First-principles data

With SevenNet-l3i5 (machine-learned potential), we obtain for ordered Hf0.75Ti0.25Fe (space group P4/mmm, #123) (remark: without LO-TO splitting) a top zone-centre optical mode of 280 cm^-1. Calculations on Ti8InC4 (space group I4/m) with DFT (PBEsol) yield a formation energy of -0.73 eV/atom. With r2SCAN meta-GGA, we obtain for Ta3B4 (tantalum boride) (space group Immm, #71) a mean atomic volume of 10.3 Å^3/atom. When Ta3B4 (Immm) is measured, the volume is 10.30 Å³/atom (diffraction). With HSE06 hybrid DFT, we obtain for HfMoW2O10 (hafnium molybdenum tungsten oxide) (space group Cm, #8) a highest spin magnetic moment among all atomic sites of 0.922 μ_B. With HSE06 hybrid DFT, we obtain for Sc6MoO12 (scandium molybdenum oxide) (space group R-3, #148) a computed E_gap of 3.96 eV. With DFT (PBEsol), we obtain for the Pd-Pt compound Pd2Pt13 (space group P-1, #2) a formation energy of -0.01 eV/atom. With HSE06 hybrid DFT, we obtain for C15 LuNi2 a mean density of states in a window of roughly ±0.2 eV centred on EF of 0.421 states/eV per atom, a VRH shear modulus G of 45.56 GPa, a VRH-averaged elastic modulus E of 122.6 GPa, a C11 of 172.1 GPa, a C12 of 112.3 GPa and a C44 of 60.47 GPa. With SevenNet-0 (machine-learned potential), we obtain for Sr3MgO4 (strontium magnesium oxide) (space group Pm-3m, #221) a mean atomic volume of 16.1 Å^3/atom. Calculations on SrTiPb2O6 (space group P4mm) with r2SCAN meta-GGA yield a formation energy of -2.24 eV/atom. Calculations on the Ti-Pt-Ga compound Ti4PtGa (space group I422, #97) with DFT (PBEsol) yield a mean density of states in a window of roughly ±0.2 eV centred on EF of 1.284 states/eV per atom. Calculations on Bi2S2Se (space group R-3m, #166) with DFT-LDA yield a mean atomic volume of 25.6 Å^3/atom. With optB88-vdW, we obtain for Zn3Hg2S4Te (space group Imm2) (+0.8% biaxial strain in the (001) plane) a mean density of states in a window of roughly ±0.2 eV centred on EF of 0.029 states/eV per atom. With DFT (PBEsol), we obtain for V2CoIrSi2 (space group P-4m2) (+2% uniaxial strain along [110]) an elastic strain energy of 3.408 meV/atom and a uniaxial tensile stress (negative in compression) of 3.859 GPa. With rev-vdW-DF2, we obtain for Cs2NaNF6 (space group Fm-3m) (at 3 GPa) a reciprocal of the direction-averaged inverse hole effective mass of 6.460 m₀. With r2SCAN meta-GGA, we obtain for Sc6FeSe2 (space group P-62m) a formation energy of -0.77 eV/atom. With rev-vdW-DF2, we obtain for TeAsBr (space group P21/m, #11) a reciprocal of the direction-averaged inverse hole effective mass of 0.787 m₀, a VRH shear modulus G of 12.23 GPa, a VRH-averaged elastic modulus E of 31.30 GPa, an energy relative to the C2/m phase of -6.22 meV/atom and a Poisson's ratio (Voigt–Reuss–Hill average) of 0.279.